Crystal & Symmetry & experimental value & Method & Remark & Calculated band gap E$_{g}$ [eV] \\
\hline
tetragonal AsSY & P4/nmm, no. 129 & - & r2SCAN+rVV10 & - & 0.00 \\
orthorhombic rubidium sulfide (Rb$_{2}$S$_{5}$) & P2$_{1}$2$_{1}$2$_{1}$, no. 19 & - & hybrid DFT (HSE06) & - & 2.77 \\
tetragonal SeSiY$_{2}$ & I4$_{1}$/amd, no. 141 & - & hybrid DFT (HSE06) & - & 0.00 \\
triclinic zinc nickel oxide (ZnNi$_{9}$O$_{10}$) & P$\bar{1}$, no. 2 & - & hybrid DFT (HSE06) & - & 4.13 \\
tetragonal Ni$_{3}$P & - & band gap 0 eV (a metal, no gap) & DFT (r2SCAN) & - & 0.00 \\
orthorhombic calcium mercury selenide (CaHgSe$_{2}$) & Pmn2$_{1}$, no. 31 & - & hybrid DFT (HSE06) & - & 1.61 \\
tetragonal V-Cr-Ru compound V$_{5}$Cr$_{4}$Ru & P4/mmm, no. 123 & - & DFT (r2SCAN) & - & 0.00 \\
ErPSe4 & P-1 & - & hybrid DFT (HSE06) & 4f levels left out & 2.13 \\
tetragonal V-Tc-Ga compound VTcGa & P4/mmm, no. 123 & - & DFT (r2SCAN) & - & 0.00 \\
cubic beryllium nitride (Be$_{3}$N$_{2}$) & Ia$\bar{3}$, no. 206 & Be3N2 (Ia-3): band gap 3.8 eV (film, ellipsometry) & an optimally tuned hybrid & - & 5.37 \\
orthorhombic Hf-Nb-Al compound Hf$_{2}$NbAl & Cmcm, no. 63 & - & DFT (r2SCAN) & - & 0.00 \\
orthorhombic potassium zinc hydride (K$_{2}$ZnH$_{4}$) & Pnma, no. 62 & - & hybrid DFT (HSE06) & - & 5.26 \\